DFT results

compound	symmetry	case	functional	average volume per atom [Å^3/atom]	expt.
Au₂EuNa	Amm2	-	DFT-r2SCAN	25.6	-
HfNa₂Sb₂	P3̄m1	non-spin-polarized	r2SCAN+rVV10	27.1	-
Ba₂CdB₂O₆	C2/m	-	r2SCANh	13.6	-
KCrF₃ (potassium chromium trifluoride)	P3₁21	-	PBE+U	15.6	KCrF3 (I4/mcm): volume 14.69 Å³/atom (diffraction)
BeCa₂N₂	C2/m	-	r2SCAN+rVV10	14.3	-
TlVHBr2	Pmn21	-	r2SCAN+U+rVV10	25.3	-
Er₇P₂Se₆	Fm3̄m	-	DFT-r2SCAN	23.9	-
Hf₂BiRbO₆	Cm	-	HSEsol	14.1	-
KH₃PO₄Cl	P3	-	r2SCAN+rVV10	12.5	-
MgLiF₃	Imm2	-	DFT-r2SCAN	10.3	-
LiNa₆F₇	R3̄	-	DFT-PBE	12.4	-
Ta₃C₂N	R3̄m	-	DFT-r2SCAN	10.9	-